DFT results

| formula | space group | case | method | theoretical electronic band gap [eV] | expt. |
|---|---|---|---|---|---|
| TaVNbCN2 | Amm2 | (010) biaxial strain, ε = -1.5% | SCAN | 0.00 | - |
| W2Mo2S3Te5 | Pm | - | DFT-LDA | 0.28 | - |
| Ba2TiSi2O8 | P4bm | +3% biaxial strain in the (001) plane | DFT (PBE) | 3.53 | - |
| NaSbSeTe | - | sheet, +2.4% uniaxial strain along a shortest lattice vector | RPBE | 0.69 | - |
| Ga6AlP2As5 | R3m | +1% uniaxial strain along [0001] | DFT-LDA | 0.68 | - |
| TiSeTe | R3m | in the unit cell of MoSeTe | PBE+D3(BJ) | 0.00 | - |
| cubic BaZrO3 | Pm-3m | -3% biaxial strain in the (001) plane | hybrid DFT (HSE06) | 4.61 | unstrained BaZrO3 (cubic perovskite, Pm-3m): band gap = 4.74 eV (UV-visible transmittance) |
| LuGa2AlO6 | R3 | R3 ordered phase, 23% dissimilar pairs | HSE06@PBE | 4.94 | - |
| Sc3Ga5BAl3N12 | P31m | - | PBE0 | 4.24 | - |
| MoSeTe | P-6m2 | +2.4% biaxial strain in the (0001) plane | GLLB-SC | 0.42 | - |
| ZrMoSiGe | Pmmm | at 12 gigapascals | rSCAN | 0.00 | - |
| Ti2VC2N | I4mm | - | DFT (PBEsol) | 0.00 | - |